DFT results

Within PBEsol+SOC, SmCuO3 (space group Pm-3m) is found to have a calculated band gap of 0.00 eV.

ordered EuS0.5Te0.5 (space group P4/mmm) ([100] axis strained uniaxially by +1%) was studied in DFT (r2SCAN), where its calculated band gap equals 0.00 eV.

MgPb2Zn3Te6 (space group Pmm2) was studied in DD-r²SCANH, where its calculated band gap equals 1.44 eV.

C8H18N2Te4 (space group C2/m) (+1.5% biaxial strain in the (100) plane, other dimensions held) was studied in HSE06+D3(BJ), where its calculated band gap equals 1.39 eV.

Within SCAN0, Ti3Pt4Bi4 (space group I-42m) (+2% (100) biaxial strain) is found to have a calculated band gap of 1.54 eV.

Zr3Sc3Rh4In6 (space group Amm2) (external pressure of 8 GPa) was studied in SCAN+rVV10, where its calculated band gap equals 0.00 eV.

Within HSE06+D3, LuInCl2Br4 (space group C2) (fixed YLuCl2Br4 cell) is found to have a calculated band gap of 3.97 eV.

Within DD-RSH-CAM, dimercury diiodide (space group I4/mmm) is found to have a calculated band gap of 2.61 eV. In experiments on it, the band gap is 2.37 eV (at 300 K, by optical absorption, on a single crystal).

Within DFT (r2SCAN), chromium titanium aluminium carbide (space group P6_3/mmc) (external pressure of 20 GPa) is found to have a calculated band gap of 0.00 eV.

Within r²SCAN+D3(BJ), Bi4Se7S (space group Cm) (-0.8% uniaxial strain along [010]) is found to have a calculated band gap of 0.96 eV.

TaNbSn4 (space group I422) (+3% biaxial strain in the (110) plane) was studied in DFT-PBEsol, where its calculated band gap equals 0.00 eV.

Within DFT-PBEsol, Hf3NbC2N2 (space group R3m) is found to have a calculated band gap of 0.00 eV.